DFT results

DFT (LDA) run on MoTeC2Se2 in P2/m finished: calculated density = 5.565 g/cc, mean nearest-neighbour distance = 2.148 Å, unit-cell edge length a = 6.292 Å, b = 2.865 Å, lattice parameter c = 7.004 Å, lattice angle β of the conventional cell = 106.6 degrees
DFT-r2SCAN run on HfMoSe2Te2 in P2/m finished: calculated density = 7.244 g/cc, mean nearest-neighbour distance = 2.659 Å, unit-cell edge length a = 6.298 Å, b = 3.632 Å, lattice parameter c = 6.899 Å, lattice angle β of the conventional cell = 92.98 degrees
DFT-PBE run on YIn3N4 in Pm-3m finished: calculated density = 7.484 g/cc, mean nearest-neighbour distance = 2.385 Å, unit-cell edge length a = 4.771 Å, avg. NN distance at the Y site (6 neighbors) = 2.385 Å
DFT-PBE run on InP2N3 in Cm finished: calculated density = 4.067 g/cc, mean nearest-neighbour distance = 1.765 Å, unit-cell edge length a = 4.925 Å, b = 8.640 Å, lattice parameter c = 4.839 Å, lattice angle β of the conventional cell = 119.8 degrees
DFT-PBE run on sodalite-type Ca4Al6O13, -2% biaxial strain in the (001) plane finished: calculated density = 2.568 g/cc, mean nearest-neighbour distance = 1.874 Å, shortest Al–neighbor distance in the first coordination shell = 1.763 Å, longest Al bond length in the first coordination shell = 1.767 Å, εzz (z normal to the (001) plane) = 2.186 %; vs experiment: unstrained Ca4Al6O13 (sodalite type, I-43m): density = 2.5 g/cm³ (single crystal, directly measured density)
DFT-PBEsol run on ordered Hf0.5Zr0.5TaO4 in Pm finished: calculated density = 9.646 g/cc, mean nearest-neighbour distance = 2.063 Å, unit-cell edge length a = 5.368 Å, b = 3.276 Å, lattice parameter c = 7.795 Å, lattice angle β of the conventional cell = 107.5 degrees
DFT-PBEsol run on ordered Sn0.25Ge0.75O2 in Immm finished: calculated density = 6.345 g/cc, mean nearest-neighbour distance = 1.906 Å, unit-cell edge length a = 5.948 Å, b = 6.345 Å, lattice parameter c = 6.444 Å, avg. NN distance at the Sn site (6 neighbors) = 2.029 Å
DFT-PBEsol run on ordered CdSe0.5Te0.5 in R3m finished: calculated density = 5.747 g/cc, mean nearest-neighbour distance = 2.681 Å, unit-cell edge length a = 4.450 Å, lattice parameter c = 21.80 Å, shortest Cd–X distance (X any atom) = 2.633 Å
PBE+D3(BJ) run on ordered ZrS0.5Se1.5 in P3m1 finished: calculated density = 5.265 g/cc, mean nearest-neighbour distance = 2.642 Å, unit-cell edge length a = 3.714 Å, lattice parameter c = 11.92 Å, avg. NN distance at the Zr site (6 neighbors) = 2.654 Å
DFT-PBE run on Ga2AlP3 in P3m1 finished: calculated density = 3.437 g/cc, mean nearest-neighbour distance = 2.383 Å, unit-cell edge length a = 3.895 Å, lattice parameter c = 9.538 Å, avg. NN distance at the P site (4 neighbors) = 2.385 Å
DFT-PBE run on CdAu3 in Pm-3m (remark: doubtful) finished: calculated density = 15.65 g/cc
DFT-PBE run on ordered Cd0.5Mg0.25Zn0.25Te in Ama2 finished: calculated density = 5.028 g/cc, mean nearest-neighbour distance = 2.761 Å, unit-cell edge length a = 9.149 Å, b = 9.168 Å, lattice parameter c = 12.99 Å
DFT-r2SCAN run on NbMo3N4 in P-6m2, P-6m2 order with 6% unlike pairs finished: calculated density = 8.886 g/cc, mean nearest-neighbour distance = 2.186 Å, unit-cell edge length a = 2.871 Å, lattice parameter c = 22.86 Å
DFT-r2SCAN run on Pb2ScNbO6 in Pmm2 finished: calculated density = 7.727 g/cc, mean nearest-neighbour distance = 2.040 Å, unit-cell edge length a = 4.017 Å, b = 8.087 Å, lattice parameter c = 4.289 Å, avg. NN distance at the Sc site (5 neighbors) = 2.074 Å
DFT-PBEsol run on ordered Ca0.5Sr0.5HfO3 in P4/mmm finished: calculated density = 7.104 g/cc, mean nearest-neighbour distance = 2.208 Å, unit-cell edge length a = 5.769 Å, lattice parameter c = 4.079 Å, avg. NN distance at the Hf site (6 neighbors) = 2.040 Å
DFT-PBE run on CO2 in P3_121 finished: calculated density = 3.311 g/cc, mean nearest-neighbour distance = 1.403 Å, unit-cell edge length a = 4.068 Å, lattice parameter c = 4.620 Å, avg. NN distance at the C site (4 neighbors) = 1.404 Å; vs experiment: CO2 (solid, Pa-3): density = 1.56 g/cm³ (solid)
PBE+D3(BJ) run on Ti2VSe3Te3 in P3m1 finished: calculated density = 6.285 g/cc, mean nearest-neighbour distance = 2.587 Å, unit-cell edge length a = 3.534 Å, avg. NN distance at the Ti site (6 neighbors) = 2.641 Å
PBE+D3(BJ) run on rhombohedral Sb2Se3 in R-3m finished: calculated density = 6.075 g/cc, mean nearest-neighbour distance = 2.836 Å, unit-cell edge length a = 4.024 Å, lattice parameter c = 28.09 Å, avg. NN distance at the Sb site (6 neighbors) = 2.889 Å; vs experiment: Sb2Se3 (R-3m): a = 4.02 Å (film, 15 nm, RHEED); Sb2Se3 (orthorhombic, Pnma): density = 5.81 g/cm³ (298 K)
DFT-PBEsol run on MnZnO2 in Cm finished: calculated density = 5.225 g/cc, mean nearest-neighbour distance = 1.971 Å, unit-cell edge length a = 5.466 Å, b = 3.275 Å, lattice parameter c = 5.682 Å, lattice angle β of the conventional cell = 107.9 degrees
DFT-r2SCAN run on MgSn3O4 in Amm2 finished: calculated density = 5.736 g/cc, mean nearest-neighbour distance = 2.093 Å, unit-cell edge length a = 3.522 Å, b = 7.240 Å, lattice parameter c = 10.09 Å, avg. NN distance at the Sn site (4 neighbors) = 2.245 Å
DFT-PBEsol run on BaMoO3 in Cmcm finished: calculated density = 6.839 g/cc, mean nearest-neighbour distance = 2.147 Å, unit-cell edge length a = 3.276 Å, b = 10.82 Å, lattice parameter c = 7.710 Å, avg. NN distance at the Ba site (8 neighbors) = 2.739 Å; vs experiment: BaMoO3 (cubic perovskite, Pm-3m): density = 7.08 g/cm³ (theoretical density)
DFT-PBEsol run on In2AlN2As in P3m1 finished: calculated density = 5.909 g/cc, mean nearest-neighbour distance = 2.101 Å, unit-cell edge length a = 3.203 Å, lattice parameter c = 11.37 Å, avg. NN distance at the N site (4 neighbors) = 2.018 Å
DFT-PBE run on B4PN3 in P-43m finished: calculated density = 3.262 g/cc, mean nearest-neighbour distance = 1.670 Å, unit-cell edge length a = 3.897 Å, avg. NN distance at the B site (4 neighbors) = 1.691 Å
DFT-PBEsol run on Cd3Hg3SSe5 in P3m1 finished: calculated density = 6.737 g/cc, mean nearest-neighbour distance = 2.621 Å, unit-cell edge length a = 4.296 Å, lattice parameter c = 21.06 Å, avg. NN distance at the Hg site (4 neighbors) = 2.642 Å